rocksalt MnO
functional: revPBE
a-axis lattice constant: 4.475 angstrom
measured: a = 4.445 Å (rocksalt, 300 K, diffraction)

iridarsenite (IrAs2)
functional: rVV10
theoretical minimum direct energy gap: 0.77 eV

ZnCu2GeSe4 (I-4, No. 82)
functional: revTPSS
formation energy per atom: -0.3 eV/atom

Dy2O3 (Ia-3)
functional: LAK
mean atomic volume: 15 Å3/atom
measured: volume = 15.01 Å³/atom (diffraction)

Ba2YInTe5 (Cmc21)
functional: r2SCAN+rVV10
mean atomic volume: 36 Å3/atom
measured: volume = 35.49 Å³/atom (153 K, diffraction)

hcp Zr
functional: r2SCAN+rVV10
a-axis lattice constant: 3.234 angstrom
lattice parameter c: 5.137 angstrom
measured: a = 3.23 Å (hexagonal)

Zn2CaP2 (P-3m1, No. 164), using the r²SCAN-relaxed structure
functional: r2SCANh
theoretical bandgap energy: 1.6 eV

orthorhombic perovskite ScTbO3
functional: PBE0
remark: 4f levels left out
theoretical bandgap energy: 7.1 eV
measured: ScTbO3 (Pnma): optical gap = 5.61 eV (extrapolated as a direct edge, at an unstated temperature, by spectroscopic ellipsometry, on a film)

wolframite-type MoMnO4
functional: PBE0
a-axis lattice constant: 4.812 angstrom
lattice constant b: 5.794 angstrom
lattice parameter c: 4.930 angstrom
lattice parameter β: 90.64 deg

TiRh3 (Pm-3m)
functional: r2SCANh
a-axis lattice constant: 3.807 angstrom
measured: a = 3.823 Å (L1_2)

Cu2O5S (C2/m, No. 12)
functional: BEEF-vdW
spin magnetic moment μS on the copper atom: 0.53 μ_B
measured: ordered moment = 0.86 μB (monoclinic dolerophanite, for Cu, 1.5 K, neutron powder diffraction)

xenotime TmPO4
functional: DFT-HSE06
a-axis lattice constant: 6.823 angstrom
lattice parameter c: 5.939 angstrom
measured: a = 6.848, c = 5.994 Å (zircon)

Cu2Y (Imma, No. 74)
functional: LAK
shear modulus (isotropic average): 16.8 GPa
Young's modulus (isotropic average): 47.1 GPa
polycrystalline Poisson's ratio ν: 0.399
stiffness matrix element C11: 117 GPa
stiffness matrix element C12: 56.7 GPa
stiffness matrix element C13: 82.0 GPa

orthorhombic LaFeO3 (Pnma)
functional: DFT-HSE06
spin magnetic moment μS on the iron atom: 3.97 μ_B
measured: ordered moment = 4.6 μB (orthorhombic perovskite, for Fe)

AuHf2 (I4/mmm, No. 139)
functional: DFT-PBE
a-axis lattice constant: 3.248 angstrom
lattice parameter c: 11.715 angstrom
measured: a = 3.231, c = 11.606 Å (C11b)

ZrS3 (P2_1/m, No. 11)
functional: r2SCAN0
theoretical minimum direct energy gap: 2.97 eV
measured: smallest direct gap = 2.57 eV (ZrSe3 type, single crystal, E perpendicular to b, optical absorption)